Compound  Symmetry  Case  Functional  Volume [Å3/atom]  experiment
rhombohedral As7In8P  R3  uniaxially strained by +0.75% along [1-100]  DFT-PBE  26.7  -
rhombohedral GaInSb2  R-3m  -  DFT-PBE  26.7  -
antifluorite rubidium selenide  Fm-3m  external pressure of 2 GPa  DFT (LDA)  36.0  Rb2Se (Fm-3m) at ambient pressure: volume 42.97 Å³/atom (diffraction)
hexagonal Na2O4SnSr  P-6m2  uniaxially strained by -0.8% along [0001]  PET-MAD-S 1.6+D3(BJ) (machine-learned potential)  15.5  -
monoclinic CdMgO4Zn2  Pm  -  MACE-MPA-0 (machine-learned potential)  13.4  -
trigonal Pd4Se5SnTe5  P3m1  -  vdW-DF-cx  23.4  -
tetragonal zinc tin arsenide  P-4m2  -  PET-OMat-S (machine-learned potential)  26.3  ZnSnAs2 (I-42d): volume 25.04 Å³/atom (diffraction)
orthorhombic ferric vanadate  Cmmm  -  DFT-PBEsol  9.1  FeVO4 (Cmcm): volume 11.86 Å³/atom (diffraction)